Task: estimate the r2SCAN+D3(BJ) result for V₄Se₇S (space group P3m1) (AFM stacking of FM (0001) layers).
Answer: net magnetic moment 0.00 μB/atom

In the lab, unstrained NpNi2 (Fd-3m) shows a saturation moment per atom of 0.4 μB.
Task: estimate the DFT-r2SCAN result for NpNi₂ (space group R-3m) (uniaxial [0001] strain of +1.5%, laterally clamped).
Answer: net magnetic moment 0.00 μB/atom

Task: estimate the r2SCAN-L result for NiCu (space group Pm-3m).
Answer: net magnetic moment 0.11 μB/atom

Task: estimate the DFT (LDA) result for TaNbRuCo₃ (space group R3m).
Answer: net magnetic moment 0.00 μB/atom

Experiment gives MnRhCoSn (F-43m) a saturation moment per atom of 1.208 μB (5 K, SQUID magnetometry).
Task: estimate the SOGGA11 result for quaternary Heusler MnRhCoSn.
Answer: net magnetic moment 1.26 μB/atom

Task: estimate the MS2 result for TiVO4 (space group Pmc21) (-0.75% biaxial strain in the (001) plane).
Answer: net magnetic moment 0.17 μB/atom

Q: What does HISS give for Ni₂AgCu₅ (space group C2/m) (+2% biaxial strain in (010), no Poisson relaxation)?
A: The net magnetic moment is 0.23 μB/atom.

Task: estimate the HSE12s result for NpPt₂ (space group Fd-3m).
Answer: net magnetic moment 1.35 μB/atom

Q: What does DFT-PBEsol give for MnFeNi₄ (space group Pmmm)?
A: The net magnetic moment is 0.96 μB/atom.

Task: estimate the DFT-PBEsol result for BaGdS₂ (space group R-3m) (-3.6% biaxial strain in (0001), no Poisson relaxation).
Answer: net magnetic moment 1.73 μB/atom

Q: What does v2-sregTM give for Mn4CoPtNi4 (space group P4/m) (+3% biaxial strain in the (001) plane) (remark: not the ground state)?
A: The net magnetic moment is 1.81 μB/atom.

Task: estimate the MVS result for TiV3In2Si2 (space group P3m1).
Answer: net magnetic moment 0.16 μB/atom

Q: What does PBEsol+SOC give for PdPtFe₆ (space group P-6m2)?
A: The net magnetic moment is 2.14 μB/atom.

Task: estimate the DFT-r2SCAN result for MnF₃ (manganese(III) fluoride) (space group Pm-3m) (AFM stacking of FM (001) layers).
Answer: net magnetic moment 0.00 μB/atom

Task: estimate the mBEEF result for W₂VSe₄Te₂ (space group P3m1).
Answer: net magnetic moment 0.11 μB/atom

Task: estimate the DFT-HSE06 result for VHfTaO6 (space group P42nm).
Answer: net magnetic moment 0.22 μB/atom